Computed values

Calculations on Hf₃NbFe₈ (space group #156) with DFT (PBE) yield an a-axis lattice constant of 4.905 Å, a lattice parameter c of 7.982 Å, a D_calc of 10.73 g/cm^3, a nearest-neighbor distance averaged over all atoms of 2.574 Å, a shortest Hf–X distance (X in the first shell) of 2.823 Å and a distance from hafnium to the furthest atom in its first coordination sphere of 3.019 Å.
Calculations on lanthanum monotelluride (LaTe) (space group #186) with AM05 (remark: doubtful: it includes the strain energy of another functional's geometry) yield an energy difference ΔE vs. the rock salt (B1) structure of 646.0 meV atom⁻¹.
Calculations on a sheet of SnS2 (+1% biaxial strain in its plane) with HSEsol yield an E_vac − E_VBM of 7.45 eV.
With DFT (PBEsol), we obtain for NiCu₅Al₂ (space group #166) (ε_biax = -3% in the (112̄0) plane, all other strains zero) a nearest-neighbor distance averaged over all atoms of 2.396 Å, a shortest Ni–X distance (X in the first shell) of 2.415 Å and a distance from nickel to the furthest atom in its first coordination sphere of 2.463 Å.
With DFT (PBE), we obtain for CuO2 (space group Fd-3m) a mean atomic volume of 11.8 Å3/atom. As measured, CuO2 (Fmmm) has a volume of 18.93 Å³/atom (diffraction).
With GLLB-SC, we obtain for Pb₆S₅Se (space group #12) (+3% isotropic strain within the (100) plane) a calculated Eg of 0.75 eV.
With DFT (PBEsol), we obtain for CsMnH3 (space group Pm-3m) a D_calc of 4.561 g/cm^3, a nearest-neighbor distance averaged over all atoms of 2.226 Å, an a-axis lattice constant of 4.111 Å and an average Cs-site bond length (12 nearest neighbors) of 2.907 Å.
Calculations on Ni₄ZnO₅ (space group #71) (-0.75% isotropic strain within the (001) plane) with DFT (PBEsol) yield an electronic DOS in a window of about ±0.2 eV centered on the Fermi energy of 0.655 states/eV per atom, a spin polarization ratio near the Fermi energy of -18.98 %, a highest spin moment of any atom of 1.334 μB, a strain energy of 0.363 meV atom⁻¹ and an average in-plane stress (tensile positive) of -0.734 GPa.
With DFT (PBEsol), we obtain for LiBiZr₂Se₆ (space group #25) (pressure: 1 GPa) a mean atomic volume of 27.8 Å3/atom.
Calculations on Ni₂CuSn (space group #216) (pressure: 6 GPa) with DFT (PBE) yield an electronic DOS in a window of about ±0.2 eV centered on the Fermi energy of 0.548 states/eV per atom and an average vF of 6.230 10⁵ m/s.
With HSE06@PBE, we obtain for antiperovskite Na₃OCl a calculated Eg of 3.67 eV.
Calculations on VZrS₂Se₂ (space group #156) with PBE+D3(BJ) yield a D_calc of 4.958 g/cm^3, a nearest-neighbor distance averaged over all atoms of 2.501 Å, an a-axis lattice constant of 3.501 Å, a lattice parameter c of 11.49 Å and an average V-site bond length (6 nearest neighbors) of 2.463 Å.
Calculations on CdZnS₂ (space group #115) (ε_biax = +2.25% in the (001) plane, all other strains zero) with PBE+D3 yield a calculated Eg of 1.40 eV.
Calculations on sinoite (disilicon dinitride oxide) (-1% isotropic strain within the (001) plane) with DFT (PBEsol) yield a strain energy of 2.575 meV atom⁻¹ and an average in-plane stress (tensile positive) of -3.028 GPa.
With DFT (PBEsol), we obtain for HgZnSeTe (space group #160) a lowest ω_opt(Γ) (< 0 if imaginary) of 29.64 cm⁻¹.
With DFT (PBEsol), we obtain for α-calcium fluoride (pressure: 2.5 GPa) an a-axis lattice constant of 5.364 Å, a D_calc of 3.360 g/cm^3, a nearest-neighbor distance averaged over all atoms of 2.323 Å and an average Ca-site bond length (8 nearest neighbors) of 2.323 Å. In experiments on CaF2 (CaF2 type, Fm-3m) at ambient pressure, the density is 3.18 g/cm³. In experiments on CaF2 (Fm-3m) at ambient pressure, a = 5.451 Å (100 K, diffraction).